trigonal ZnCd₅S₆ (space group P31m, #157) by Stillinger-Weber (force field) -> mean atomic volume 23.9 Å3/atom
monoclinic Al₃InP₂AsSb (space group Pm, #6) by PET-OMat-S+D3(BJ) (machine-learned potential) -> mean atomic volume 24.2 Å3/atom
trigonal Ga₂TeSe (space group P3m1, #156) by PBE+D3(BJ) -> mean atomic volume 27.1 Å3/atom
monoclinic Zn₂Cd₄Se₃Te₃ (space group Cm, #8) by DFT-PBEsol -> mean atomic volume 28.9 Å3/atom
monoclinic Al₂PAs (space group Pm, #6) by GFN1-xTB (tight binding) -> mean atomic volume 21.4 Å3/atom
monoclinic YAl₃N₄ (space group Cm, #8) by MACE-MPA-0 (machine-learned potential) -> mean atomic volume 12.5 Å3/atom
SrAlSi (space group P-6m2) by MACE-MPA-0 (machine-learned potential) -> mean atomic volume 24.6 Å3/atom
tetragonal KNa₅Au₂O₂ (space group I4/mmm, #139) by MACE-MPA-0 (machine-learned potential) -> mean atomic volume 21.7 Å3/atom
HfGeTe4 (space group Cmc21) by PBE+D3(BJ) -> mean atomic volume 28.0 Å3/atom; vs experiment: volume 29.03 Å³/atom (290 K, diffraction)
monoclinic InGa₃As₃Sb (space group Cm, #8) by DFT-r2SCAN -> mean atomic volume 25.6 Å3/atom
tetragonal Rb₂MgZnF₆ (space group P4/mmm, #123) by DFT-PBEsol -> mean atomic volume 13.6 Å3/atom
monoclinic Ge₂STe (space group Cm, #8) by DFT-PBE -> mean atomic volume 24.6 Å3/atom
FeSi-type CoGe by DFT-PBE -> mean atomic volume 12.5 Å3/atom
tetragonal HfNbC₂ (space group P4/mmm, #123) by SevenNet-0 (machine-learned potential) -> mean atomic volume 11.9 Å3/atom
monoclinic InGa₃P₂Sb₂ (space group Cm, #8) by DFT-PBEsol -> mean atomic volume 25.4 Å3/atom
tetragonal AgAu (space group P4/mmm, #123) by DFT-PBE -> mean atomic volume 17.8 Å3/atom